Compound; Symmetry; Case; Method; Remark; Result; measured
Al5W; R32; +3.6% strain along the [1-100] axis, no transverse cell relaxation; PBEsol+SOC; -; electronic DOS in a window of about ±0.2 eV centered on the Fermi energy 0.265 states/eV per atom; -
V3WC4; Amm2; -; r²SCAN; -; electronic DOS in a window of about ±0.2 eV centered on the Fermi energy 0.710 states/eV per atom; -
Hf2CS MAX phase; P63/mmc; -; OFR2; -; electronic DOS in a window of about ±0.2 eV centered on the Fermi energy 0.189 states/eV per atom; -
ordered ZrTa0.5Nb0.5Ge; Immm; -; GGA-PBEsol; -; "electronic DOS in a window of about ±0.2 eV centered on the Fermi energy 0.470 states/eV per atom; shear modulus (VRH average) 66.15 GPa; VRH-averaged elastic modulus E 174.4 GPa; Poisson's ratio from the Hill-averaged bulk and shear moduli 0.318; longitudinal sound speed in the polycrystalline material 5.200 km s⁻¹; transverse sound velocity vt of the polycrystalline aggregate 2.686 km s⁻¹"; -
InPd; Pm-3m; uniaxial strain ε = -0.8% along [110]; WC; -; "electronic DOS in a window of about ±0.2 eV centered on the Fermi energy 0.363 states/eV per atom; mean Fermi velocity ⟨vF⟩ 9.673 10⁵ m/s"; -
RuTa2Ti; F-43m; pressure: 9 GPa; GGA-PBEsol; -; "electronic DOS in a window of about ±0.2 eV centered on the Fermi energy 0.960 states/eV per atom; mean Fermi velocity ⟨vF⟩ 4.696 10⁵ m/s"; -
AuIrSc4; P4/mmm; -; WC; -; electronic DOS in a window of about ±0.2 eV centered on the Fermi energy 1.534 states/eV per atom; -
AlB2-type CrB2; P6/mmm; +1.5% shear strain between [1-100] and [11-20]; GGA-PBEsol; -; "electronic DOS in a window of about ±0.2 eV centered on the Fermi energy 0.860 states/eV per atom; mean Fermi velocity ⟨vF⟩ 2.692 10⁵ m/s; near-EF spin polarization 56.19 %; largest local magnetic moment (spin contribution) 0.545 Bohr magnetons; energy difference ΔE with respect to the unstrained lattice 1.060 meV/atom; tangential stress 3.086 GPa"; unstrained CrB2 (hexagonal C32 (AlB2-type), P6/mmm): ordered moment = 0.5 μB (single crystal, for Cr, neutron scattering)
Hf2B3C; Imm2; -; GGA-PBEsol; -; "electronic DOS in a window of about ±0.2 eV centered on the Fermi energy 0.284 states/eV per atom; shear modulus (VRH average) 193.8 GPa; VRH-averaged elastic modulus E 468.4 GPa; Poisson's ratio from the Hill-averaged bulk and shear moduli 0.208; longitudinal sound speed in the polycrystalline material 6.679 km s⁻¹; transverse sound velocity vt of the polycrystalline aggregate 4.055 km s⁻¹"; -
Ti2Te; P63/mmc; -; optB88-vdW; -; electronic DOS in a window of about ±0.2 eV centered on the Fermi energy 0.821 states/eV per atom; -
VWHfN3; Imm2; -; GGA-PBEsol; -; electronic DOS in a window of about ±0.2 eV centered on the Fermi energy 0.462 states/eV per atom; -
Sc2HfB6; P6/mmm; -; HSE12; -; "electronic DOS in a window of about ±0.2 eV centered on the Fermi energy 0.162 states/eV per atom; shear modulus (VRH average) 236.8 GPa; VRH-averaged elastic modulus E 525.1 GPa; C11 575.7 GPa; C12 52.57 GPa; C13 81.79 GPa"; -
WFeMo8; P-1; -; PBEsol+SOC; not the ground state; "electronic DOS in a window of about ±0.2 eV centered on the Fermi energy 0.703 states/eV per atom; largest local magnetic moment (spin contribution) 2.357 Bohr magnetons; magnitude of the largest atomic orbital magnetic moment 0.090 Bohr magnetons"; -
Au2RhBa; R-3m; -; BEEF-vdW; -; "electronic DOS in a window of about ±0.2 eV centered on the Fermi energy 0.634 states/eV per atom; mean Fermi velocity ⟨vF⟩ 4.446 10⁵ m/s"; -
Pd3ScMg2; P4/mmm; -; r2SCAN+SOC; -; electronic DOS in a window of about ±0.2 eV centered on the Fermi energy 0.446 states/eV per atom; -
WAl2; Cmcm; at 3 GPa; HSE; -; electronic DOS in a window of about ±0.2 eV centered on the Fermi energy 0.164 states/eV per atom; -